Computed values

## Al4Ga4N7As (Pm, #6), under an applied pressure of 4.5 GPa
GGA-PBE results
volume: 12.1 Å³/atom

## AgYTe2 (P-42_1m, #113), uniaxial strain ∥ [110]: +2%
GGA-PBEsol results
lattice constant a: 7.006 Å
lattice constant c: 4.633 Å
density: 6.601 g/cm³
mean distance to the nearest neighbour: 2.894 Å
shortest distance from Y to its first shell of neighbours: 2.965 Å
longest distance from Y to its first shell of neighbours: 3.156 Å
observed: unstrained AgYTe2 (tetragonal, AgGdTe2 type, P-421m): density = 6.45 g/cm³ (X-ray); unstrained AgYTe2 (low-temperature tetragonal, P-421m): a = 7.149, c = 4.593 Å (powder XRD)

## fcc iridium, (111) plane strained biaxially by +1.5%
MEAM (force field) results
energy relative to the unstrained cell: 15.28 meV/atom
mean in-plane stress, positive in tension: 11.07 GPa

## VNbTiN3 (P3m1, #156), (11-20) plane strained biaxially by -1.6%
GGA-PBE results
lattice constant a: 2.848 Å
lattice constant c: 8.092 Å
density: 6.746 g/cm³
mean distance to the nearest neighbour: 2.104 Å
shortest distance from Ti to its first shell of neighbours: 2.129 Å
longest distance from Ti to its first shell of neighbours: 2.143 Å